Simulation summary

Hf2 K1 N3 (space group P-3m1, trigonal); TASK; calculated smallest direct gap 3.581 eV
K1 N2 P1 (space group Fd-3m, cubic); HSE06; calculated smallest direct gap 3.877 eV
ordered Mg0.5Cd0.5O (space group I-42d, tetragonal); LDA; calculated smallest direct gap 1.105 eV
Al2 As2 Bi1 Ga1 (space group I-4m2, tetragonal); HSE06; calculated smallest direct gap 0.989 eV
Sr2Ga2Al2TeS7 (space group Cm); r2SCAN0; calculated smallest direct gap 4.715 eV
Bi1 Ir1 Ti1 (space group F-43m, cubic), under 2 GPa pressure; HSE06; calculated smallest direct gap 1.542 eV
Cl4 Cs1 In2 Tl1 (space group P2/m, monoclinic); LMBJ; calculated smallest direct gap 3.280 eV
Cu1 P1 S1 (space group Pnma, orthorhombic); HSE06 (remark: doubtful); calculated smallest direct gap 0.721 eV
Al2 Ga2 In3 Sb7 (space group R3m, rhombohedral); PBE0; calculated smallest direct gap 0.973 eV
Li1 Nb1 Pt1 Zn1 (space group F-43m, cubic); GW (G0W0 from r2SCAN); calculated smallest direct gap 1.246 eV
TiRhAs (space group F-43m); HSE06; calculated smallest direct gap 2.382 eV
Ga2CO (space group I-42d), on the lattice of Al2CO; LAK; calculated smallest direct gap 2.785 eV
Br1 I2 Sc1 (space group C2/m, monoclinic); DSH; calculated smallest direct gap 3.276 eV
O6 Pb1 Sn1 Y2 (space group R-3, rhombohedral); AM05; calculated smallest direct gap 3.330 eV
Al1 S2 Tl1 (space group I-4m2, tetragonal); rSCAN; calculated smallest direct gap 2.429 eV
copper zinc tin sulfide (space group I-42m, tetragonal); r2SCANh; calculated smallest direct gap 1.071 eV
Y6WO12 (space group R-3), -3% biaxial strain in the (11-20) plane; HSE06; calculated smallest direct gap 4.516 eV
Hf2 Se8 Sn1 Zr1 (space group P3m1, trigonal); M08-SO; calculated smallest direct gap 3.671 eV
As1 Au1 Ba2 (space group Fm-3m, cubic), constrained to the Ba2AuSb lattice; GAM; calculated smallest direct gap 0.724 eV
ordered Mg0.5Zn0.5O (space group P-4m2, tetragonal), (001) in-plane biaxial strain of -3%; r2SCAN0; calculated smallest direct gap 4.471 eV [observed: Mg0.5Zn0.5O (alloy, P63mc): band gap = 4.5 eV (film)]
Cd1 S4 Se2 Zn5 (space group P3m1, trigonal), +1.12% shear, axes [11-20] and [1-100]; HSE06; calculated smallest direct gap 1.813 eV; energy relative to the unstrained cell 0.242 meV/atom; shear stress 0.317 GPa
ordered Cd0.5Zn0.5O (space group P-4m2, tetragonal), constrained to the MgZnO2 lattice; HSE06; calculated smallest direct gap 1.589 eV
zinc-blende MgSe (space group F-43m); PBEsol; calculated smallest direct gap 2.518 eV [observed: band gap = 4.05 eV (zinc blende, 300 K)]
Ba2BiI (space group R-3m); PBEsol; calculated smallest direct gap 0.828 eV
Al4 As2 In1 P3 (space group Imm2, orthorhombic), (001) in-plane biaxial strain of -3.6%, no out-of-plane cell relaxation; DD-r2SCANH; calculated smallest direct gap 2.543 eV
ordered Mg0.75Hg0.25Se (space group P-43m, cubic), (111) in-plane biaxial strain of +2.4%; MS2; calculated smallest direct gap 1.593 eV
O8 Pb2 Si1 Sn1 (space group C2/m, monoclinic); B3LYP; calculated smallest direct gap 1.479 eV
cubic BaF2 (space group Fm-3m), -1.6% biaxial strain in the (110) plane; GW (G0W0 from r2SCAN); calculated smallest direct gap 9.982 eV [observed: unstrained BaF2 (fluorite, Fm-3m): smallest direct gap = 11.0 eV (single crystal, Γ15-Γ1 interband transition, above exciton peak, reflection spectra)]
ordered LiCl0.5I0.5 (space group I-42d, tetragonal); WC; calculated smallest direct gap 4.330 eV
Ba2 I1 N1 (space group P6_3/mmc, hexagonal), under 0.5 GPa pressure; v2-sregTM; calculated smallest direct gap 1.163 eV
B20 ruthenium monosilicide, (111) in-plane biaxial strain of -3%, no out-of-plane cell relaxation; HSE06 (remark: doubtful); calculated smallest direct gap 0.634 eV [observed: unstrained RuSi (P213): band gap = 0.26 eV (electrical transport)]
Hf1 Ni1 S4 Zr1 (space group Cm, monoclinic), (001) in-plane biaxial strain of -1%; HISS; calculated smallest direct gap 1.132 eV; energy relative to the unstrained cell 2.086 meV/atom; mean in-plane stress, positive in tension -1.795 GPa